First-principles data

crystal & space group & system & method & cell volume per atom [Å^3/atom] & experimental value \\
\hline
YCo₂Ga₂ & I4/mmm & - & PET-OMat-S (machine-learned potential) & 16.3 & - \\
Sb₆SeTe₈ & P3m1 & - & rev-vdW-DF2 & 32.0 & - \\
AuCuSO & R3m & - & r²SCAN & 17.6 & - \\
Nb3TeI7 & P3m1 & - & rev-vdW-DF2 & 31.7 & - \\
Sr₂BiSbO₄BrCl & Pm & - & HSE06 & 22.4 & - \\
ZnSiP₂ (zinc silicon phosphide) & Pna2₁ & - & PBEsol & 18.8 & - \\
Ru₂Te & P6₃/mmc & - & r²SCAN & 17.7 & - \\
Sc₄InAl₂N₇ & R3̄m & at p = 3 GPa & SevenNet-0+D3(BJ) (machine-learned potential) & 10.4 & - \\
RuTi₂NbN₄ & R3m & - & r²SCAN & 10.0 & - \\
GaAlNBi & Pmn2₁ & - & r2SCAN+D3(BJ) & 19.7 & - \\
MnPd4Cu3Ni & Fmm2 & at 6 GPa & MACE-MPA-0 (machine-learned potential) & 13.2 & - \\
C₁₄H₉I & Pnma & at p = 3 GPa & HSE06+D3(BJ) & 9.5 & C14H9I (Pnma) at ambient pressure: volume = 11.48 Å³/atom (293 K, diffraction) \\
CsSrBi & P4/nmm & - & PBEsol & 48.4 & - \\
ZnGaSnSb₃ & Imm2 & - & HSE06 & 30.9 & - \\
Sc₄CoCu₃ & P4/mmm & - & AM05 & 16.1 & - \\
W₂SnS₅Te & Cm & - & rev-vdW-DF2 & 21.4 & - \\
NaAg₂LaP₂ & P3̄m1 & - & vdW-DF2 & 23.4 & - \\
Cd₄ZnHgSe₅Te & Cm & uniaxial [001] strain of -3% & HSE06 & 28.8 & - \\
In₆AlSb₇ & R3m & uniaxial [11̄00] strain of +1.5% & PBEsol & 34.1 & - \\
MnPt₇Si₂ & I4/mmm & - & PET-OMat-S (machine-learned potential) & 15.6 & - \\
SrSn₃Ti₄O₁₂ & Amm2 & at p = 16 GPa & MACE-MPA-0+D3(BJ) (machine-learned potential) & 11.4 & - \\
AgInS₂ (silver indium sulfide) & Amm2 & - & PBEsol & 24.1 & AgInS2 (R-3m): volume = 19.76 Å³/atom (diffraction) \\
TaBe2 & Fd-3m & - & PET-OMat-S (machine-learned potential) & 11.5 & - \\
C₆FI₂N₃O₆ & C2 & - & rVV10 & 15.9 & - \\
Ni₅AuCu₄Bi₂ & Cm & - & PBEsol & 13.5 & - \\
Sc₅Fe₄Ga & P4/mmm & - & PBEsol & 15.4 & - \\
Mn2Rh3Bi & P-3m1 & - & vdW-DF-C09 & 15.4 & - \\
AsAt₃ & R3̄ & - & rev-vdW-DF2 & 39.4 & - \\
Na2NiO2 & Immm & -0.5% biaxial strain in the (100) plane & PBEsol & 12.1 & unstrained Na2NiO2 (Cmc21): volume = 11.84 Å³/atom (diffraction) \\
Ba₃CaHf₂O₈ & P3̄m1 & - & r²SCAN & 17.9 & - \\
FePt₃Mg₂ & P4/mmm & - & HSE12s & 15.2 & - \\
Pt₇Pb & Fm3̄m & under biaxial strain of -2% in the (110) plane & PBEsol & 15.8 & - \\